Calculated properties

## monoclinic barium germanate (space group P21/c)
DFT-r2SCAN results
V/N: 17.7 Å^3/atom

## monoclinic Zr3La2K2O10 (space group P21/c)
DFT-r2SCAN results
V/N: 15.1 Å^3/atom

## PbZrO4 (space group P2/c)
r2SCANh results
V/N: 13.0 Å^3/atom

## rhombohedral Mo3IrBiO12 (space group R-3)
DFT-r2SCAN results
V/N: 19.9 Å^3/atom

## tetragonal cadmium pyroniobate (space group I41md)
DFT-r2SCAN results
V/N: 12.8 Å^3/atom
measured: Cd2Nb2O7 (Fd-3m): volume 12.67 Å³/atom (diffraction)

## triclinic BaPbAl4O14B4 (space group P-1)
DFT-r2SCAN results
V/N: 12.7 Å^3/atom

## Na2PbO2 (space group Cmcm)
HSEsol results
V/N: 16.1 Å^3/atom

## Ti2Mo4ZnSnC4 (space group P-6m2)
DFT-r2SCAN results
V/N: 12.5 Å^3/atom

## NaTh2Ga2Ge2N2 (space group P-3m1)
r2SCAN+rVV10 results
V/N: 20.2 Å^3/atom

## orthorhombic BiY2SbO7 (space group C2221)
DFT-r2SCAN results
V/N: 13.7 Å^3/atom

## Sc3HfZrCN4 (space group I4mm)
DFT-r2SCAN results
V/N: 11.8 Å^3/atom

## monoclinic AuCa2As (space group P21/m)
DFT-r2SCAN results
V/N: 24.7 Å^3/atom

## orthorhombic ZnCu2Ba2O2Te2 (space group Cmce)
HSEsol results
V/N: 20.3 Å^3/atom

## Ti8C3N4 (space group P4332)
DFT-r2SCAN results
V/N: 10.4 Å^3/atom

## hexagonal Pd2K (space group P63/mmc)
DFT-r2SCAN results
V/N: 20.0 Å^3/atom

## LiRu9 (space group P-3m1)
DFT-r2SCAN results
V/N: 13.7 Å^3/atom

## cubic VTaSiO7 (space group P213)
DFT-r2SCAN results
V/N: 15.6 Å^3/atom

## AgS (space group P63/mmc)
r2SCAN+rVV10 results
V/N: 21.7 Å^3/atom

## tetragonal trinickel silicide (space group I-4)
DFT-r2SCAN results
V/N: 10.9 Å^3/atom

## orthorhombic GaCr4B4 (space group Immm)
DFT-r2SCAN results
V/N: 8.9 Å^3/atom

## Zr3NbMoMnGe3 (space group P212121)
DFT-r2SCAN results
V/N: 17.8 Å^3/atom

## monoclinic Sc8Gd7SrHO15 (space group Cm)
DFT-r2SCAN results
V/N: 17.6 Å^3/atom

## AgGa5Te8 (space group P-42m)
HSE06+D3 results
V/N: 29.3 Å^3/atom

## KCu7Mn4Ge4Se16 (space group P1)
DFT-HSE06 results
V/N: 23.6 Å^3/atom

## monoclinic AgCuNa4As2 (space group C2/m)
r2SCAN+rVV10 results
V/N: 21.2 Å^3/atom

## rhombohedral Ba7ZrB6O18 (space group R-3)
r2SCAN+rVV10 results
V/N: 14.8 Å^3/atom

## tetragonal CuAgI2 (space group I-42d)
HSE06+D3 results
V/N: 29.9 Å^3/atom

## monoclinic Sn2RhMg (space group C2/m)
DFT-r2SCAN results
V/N: 21.8 Å^3/atom

## trigonal Ga2YCaAs3 (space group P3m1)
r2SCAN+rVV10 results
V/N: 23.4 Å^3/atom

## CoNi2B3 (space group Cmcm)
DFT-r2SCAN results
V/N: 7.8 Å^3/atom

## LaAl47Si16 (space group I4/mmm)
DFT-r2SCAN results
V/N: 15.8 Å^3/atom

## Ag8PbMg16CdGa6S32 (space group P1)
r2SCANh results
V/N: 22.7 Å^3/atom